Simulation summary

Formula & Space group & System & Method & Remark & Maximum zone-center phonon frequency (no LO-TO splitting) [cm^-1] & experiment \\
\hline
Pd$_{4}$Zn$_{2}$InSn & P4/mmm, no. 123 & - & DFT (PBEsol) & without LO-TO splitting & 191 & - \\
Ba$_{2}$Cu$_{2}$Cd$_{2}$S$_{5}$ & C2/m, no. 12 & -1% uniaxial strain along [001] & r2SCAN meta-GGA & without LO-TO splitting & 303 & - \\
2H-silicon carbide & - & - & DFT (PBEsol) & without LO-TO splitting & 826 & SiC (3-layer polytype, F-43m): highest zone-centre phonon = 795 cm⁻¹ (Raman) \\
ZrNb$_{3}$C$_{4}$ & Pmmm, no. 47 & - & DFT (PBEsol) & without LO-TO splitting & 654 & - \\
ordered Mg$_{0.75}$Hg$_{0.25}$S & P$\bar{4}$3m, no. 215 & - & DFT (PBEsol) & without LO-TO splitting & 345 & - \\
ZrNi2In & Fm-3m & on the lattice of TiNi2In & PET-OMat-S (machine-learned potential) & without LO-TO splitting & 234 & - \\
CaAl2Si2-type BaCd$_{2}$As$_{2}$ & - & at 2 GPa & DFT (PBEsol) & without LO-TO splitting & 176 & - \\
InGa$_{2}$Al$_{2}$N$_{5}$ & I$\bar{4}$m2, no. 119 & - & r2SCAN meta-GGA & without LO-TO splitting & 768 & - \\
Ba$_{2}$TiMnSe$_{6}$ & P$\bar{3}$m1, no. 164 & - & DFT (PBEsol) & not the ground state; without LO-TO splitting & 289 & - \\
Ba2SeTe & P4/mmm & - & r2SCAN meta-GGA & without LO-TO splitting & 120 & - \\
SrCu$_{2}$S$_{2}$ & I4/mmm, no. 139 & - & DFT (PBEsol) & without LO-TO splitting & 307 & - \\
Ag$_{2}$In$_{2}$TeSe$_{3}$ & C2, no. 5 & - & DFT (PBEsol) & without LO-TO splitting & 200 & - \\